DFT results

compound, space group, system, method, remark, result, observed
Pt3SnS2Se6, "P2/m, monoclinic", "two-dimensional structure, 1-layer slab", PBE+D3(BJ), -, average distance from each atom to its closest neighbor 2.480 Å; vertical distance between the top and bottom atoms 3.128 Å; lattice parameter along the a axis 3.689 Å; b 12.73 Å, -
SnPbGe2, Pmn21, "(100) surface, 6.6 Å film", SevenNet-l3i5 (machine-learned potential), -, γ_surf 0.38 J/m2, -
Ti2CO, R-3m, "(11-20) surface, 9.0 Å film", RPBE, doubtful: it includes the strain energy of another functional's geometry, γ_surf 2.48 J/m2, -
Li2O, Fm-3m, "(111) surface, 5.3 Å film", HSE06@PBE, -, "calculated direct gap Eg,dir 4.242 eV", -
L10 CuNi (110) surface, "P4/mmm, tetragonal", 7.0 Å thick, DFT-r2SCAN, -, N(E) within ~0.2 eV of EF 1.354 states/eV per atom, -
Sn3SiGe4, "Cm, monoclinic", "neutral Vac_Sn center (site 3 of 3), 32-atom supercell", r²SCAN+rVV10, doubtful, net μ_spin per cell 0.370 μ_B; largest single-site spin moment (m_max) 0.048 μ_B, -
Al2Y5LaO12, "Cm, monoclinic", -, SevenNet-0 (machine-learned potential), -, mean atomic volume 13.8 Å³/atom, -
In2O3 (100) surface, "C2/m, monoclinic", 17.4 Å thick, DFT-PBE, doubtful: it includes the strain energy of another functional's geometry, γ_surf 0.65 J/m2, -
zinc-blende AgBr, -, -, DFT-PBE, -, calculated energy gap 1.13 eV, AgBr (Fm-3m): band gap 2.71 eV
Ti2CSi, "P21/m, monoclinic", -, PET-OMAD-S (machine-learned potential), -, bulk modulus B0 167 GPa, -
Ga2NbTi (110) surface, "Pmmm, orthorhombic", 11.4 Å thick, DFT-PBE, doubtful: it includes the strain energy of another functional's geometry, γ_surf 1.46 J/m2, -
ZrHfN2 (11-20) surface, "P-6m2, hexagonal", 9.4 Å thick, DFT-PBE, -, work function Φ 3.17 eV, -
Ga2CdLi, "P2/m, monoclinic", -, DFT-PBEsol, -, lattice parameter along the a axis 4.907 Å; b 5.801 Å; lattice parameter c 7.519 Å, -
delafossite AlAgO2, "R-3m, rhombohedral", -, DFT-PBEsol, -, calculated largest energy gap near the Fermi level 1.351 eV; calculated HOMO-LUMO gap 1.351 eV, "band gap 3.2 eV (3-layer polytype, powder, diffuse reflectance)"
CrB-type ScSi (001) surface, -, 12.7 Å thick, DFT-PBEsol, -, calculated energy gap 0.00 eV, "bulk ScSi (Cmcm): band gap 0 eV (metallic, no gap)"
MoGeC2, P3m1, "(11-20) surface, 6.4 Å film", DFT-PBEsol, -, γ_surf 2.00 J/m2, -
SnNiLaH2, "P63/mmc, hexagonal", -, DFT-PBEsol, -, N(E) within ~0.2 eV of EF 0.381 states/eV per atom, -
cubic GaN, -, -, DFT-PBE, -, mean atomic volume 11.8 Å³/atom, GaN (P63mc): volume 11.52 Å³/atom (diffraction)
Mo2NbCN2, "P-6m2, hexagonal", -, DFT-PBE, -, N(E) within ~0.4 eV of EF 0.269 states/eV per atom, -
Sn2RuPdLa, "I-4m2, tetragonal", -, DFT-PBE, -, lattice parameter along the a axis 4.462 Å; lattice parameter c 11.48 Å; ρ_calc 8.479 g/cm³; average distance from each atom to its closest neighbor 2.808 Å; shortest interatomic distance 2.641 Å, -
SnO2 (0001) surface, "P3121, trigonal", 10.4 Å thick, DFT (LDA), -, CBM depth below vacuum 5.79 eV, SnO2 (P42/mnm): electron affinity 4.8 eV
Zn2BeS2Se (010) surface, "Imm2, orthorhombic", 11.1 Å thick, PBE0@PBE, -, ionization potential (IP) 6.90 eV, -
Zn2CdS3, "I-4m2, tetragonal", "neutral Vac_S center (next to 4 Zn), 30-atom supercell", DFT-HSE06, -, calculated largest energy gap near the Fermi level 2.641 eV; calculated HOMO-LUMO gap 2.641 eV, -
Ag4Br3Cl, "P-43m, cubic", -, DFT-r2SCAN, -, aggregate compressional wave velocity VP 2.672 km/s; transverse sound velocity vt of the polycrystalline aggregate 0.633 km/s; Debye temperature ΘD from the average sound velocity 69.69 K, -
PtTiZr2Si4, "Pm, monoclinic", -, DFT-r2SCAN, -, lattice parameter along the a axis 5.246 Å; b 3.808 Å; lattice parameter c 6.498 Å, -
MnFeSe2, P-4m2, "sheet, 4 layers", rev-vdW-DF2, -, N(E) within ~0.2 eV of EF 0.894 states/eV per atom; DOS spin polarization near EF 1.07 %; largest single-site spin moment (m_max) 1.544 μ_B, -
ZnCd3Se2Te2 (11-20) surface, "P3m1, trigonal", 11.1 Å thick, DFT-r2SCAN, doubtful: it includes the strain energy of another functional's geometry, γ_surf 0.17 J/m2, -
La4P3N, Pm-3m, -, DFT (LDA), doubtful: it includes the strain energy of another functional's geometry, formation energy per atom -1.36 eV per atom, -
FeCo (100) surface, "Cmmm, orthorhombic", 8.3 Å thick, DFT-PBEsol, -, average distance from each atom to its closest neighbor 2.360 Å; slab thickness between the outermost nuclei 6.886 Å; shortest interatomic distance 2.334 Å, -
beta-HgS (110) surface, -, 8.3 Å thick, DFT-HSE06, -, ionization potential (IP) 6.13 eV, HgS (phase not stated): ionisation energy 5.9 eV (photoelectric threshold)
AlGaN2 (100) surface, "Pmn21, orthorhombic", 6.3 Å thick, DFT-PBE, -, CBM depth below vacuum 3.63 eV, -
MoSeTe, "Pmn21, orthorhombic", "two-dimensional structure, 1-layer slab", PET-MAD-S 1.6+D3(BJ) (machine-learned potential), -, cleaving energy 0.34 J/m2, -